Q: What does PBE give for Ca2Si3C (R32)?
A: The V/N is 18.0 Å³/atom.

Q: What does MACE-MPA-0 (machine-learned potential) give for Ca2CuO3 (Immm)?
A: The V/N is 12.9 Å³/atom.
As measured, it has a volume of 12.56 Å³/atom (diffraction).

Q: What does PW91 give for BaMoP2O8 (C2/m)?
A: The V/N is 14.5 Å³/atom.
In the lab, BaMoP2O8 (C2/m) shows a volume of 14.06 Å³/atom (diffraction).

Q: What does MACE-MPA-0+D3(BJ) (machine-learned potential) give for LiTaO3 (Cmcm)?
A: The V/N is 14.3 Å³/atom.
Experimentally, LiTaO3 (R3c) has a volume of 10.56 Å³/atom (diffraction).

Q: What does rigid-ion Morse (force field) give for ordered Sn0.25Si0.75O2 (P2) (remark: doubtful: it relaxed to a cell whose proportions differ from the given one's by over 8%)?
A: The V/N is 9.6 Å³/atom.

Task: estimate the PBEsol result for RhPb2 (I4/mcm).
Answer: V/N 21.6 Å³/atom
When RhPb2 (I4/mcm) is measured, the volume is 21.64 Å³/atom (diffraction).

Task: estimate the PET-OMat-S (machine-learned potential) result for Pb2SnGeCl8 (P2/m).
Answer: V/N 27.7 Å³/atom

Task: estimate the PBEsol result for rutile HfO2.
Answer: V/N 12.3 Å³/atom
Experimentally, HfO2 (P21/c) has a volume of 11.53 Å³/atom (diffraction).

Q: What does EAM (force field) give for W3Mo (Immm)?
A: The V/N is 15.9 Å³/atom.

Task: estimate the PBEsol result for Si2C (Fd-3m).
Answer: V/N 10.9 Å³/atom

Task: estimate the PBEsol result for ThRh2Si2 (I4/mmm).
Answer: V/N 16.7 Å³/atom

Task: estimate the WC result for rock-salt PbTe (Fm-3m).
Answer: V/N 33.4 Å³/atom
Experimentally, it has a volume of 33.73 Å³/atom (diffraction).

Q: What does MACE-MPA-0 (machine-learned potential) give for ordered SnS0.5Se0.5 (Pmn21)?
A: The V/N is 27.4 Å³/atom.

Task: estimate the PBEsol result for Al2NP (R-3m).
Answer: V/N 11.8 Å³/atom

Task: estimate the PBEsol result for ordered PtGe0.5Si0.5 (Pm).
Answer: V/N 15.5 Å³/atom

Task: estimate the PBE result for M'-type YTaO4.
Answer: V/N 12.6 Å³/atom
When it is measured, the volume is 12.21 Å³/atom (diffraction).

Q: What does SevenNet-l3i5 (machine-learned potential) give for α-NiS?
A: The V/N is 13.3 Å³/atom.
When it is measured, the volume is 13.60 Å³/atom (diffraction).

Q: What does SevenNet-l3i5 (machine-learned potential) give for K4HfCS6 (Imm2)?
A: The V/N is 29.4 Å³/atom.

Task: estimate the MACE-MPA-0+D3(BJ) (machine-learned potential) result for ordered BaSe0.25S1.75 (P1).
Answer: V/N 29.8 Å³/atom

Q: What does MACE-MPA-0 (machine-learned potential) give for ZrRuN2 (R-3m)?
A: The V/N is 10.9 Å³/atom.

Q: What does MACE-MPA-0 (machine-learned potential) give for Ga6PN5 (P31m)?
A: The V/N is 13.0 Å³/atom.

Task: estimate the PBE result for α-LiAlO2 (R-3m).
Answer: V/N 8.3 Å³/atom
Experimentally, LiAlO2 (P41212) has a volume of 10.43 Å³/atom (345 K, diffraction).

Task: estimate the MACE-MPA-0+D3(BJ) (machine-learned potential) result for Bi2Sb6Se5STe6 (Pm).
Answer: V/N 29.2 Å³/atom

Task: estimate the MACE-MPA-0 (machine-learned potential) result for Ni3Ga2Sb2 (C2/m).
Answer: V/N 17.2 Å³/atom

Task: estimate the MACE-MPA-0 (machine-learned potential) result for Li3Sb (Fm-3m).
Answer: V/N 17.6 Å³/atom
Experiment gives it a volume of 17.75 Å³/atom (diffraction).

Q: What does PBEsol+D3(BJ) give for ordered Sn0.5Ge0.5O2 (Pmmm)?
A: The V/N is 11.0 Å³/atom.

Q: What does r2SCAN give for Al2InN3 (Cmc21)?
A: The V/N is 11.9 Å³/atom.

Q: What does MACE-MPA-0 (machine-learned potential) give for ordered ScAl0.5In0.5O3 (R3)?
A: The V/N is 11.4 Å³/atom.

Q: What does PBEsol give for calcite-type AlBO3 (R-3c)?
A: The V/N is 8.0 Å³/atom.
As measured, it has a volume of 7.91 Å³/atom (diffraction).

Task: estimate the PBEsol result for Ru2Cu3Al5 (C2/m).
Answer: V/N 13.0 Å³/atom

Task: estimate the PBEsol result for ordered Ta0.5Nb0.5O2 (Pmmm).
Answer: V/N 11.7 Å³/atom

Q: What does PBE+D3(BJ) give for Hf3SeS5 (P31m)?
A: The V/N is 22.1 Å³/atom.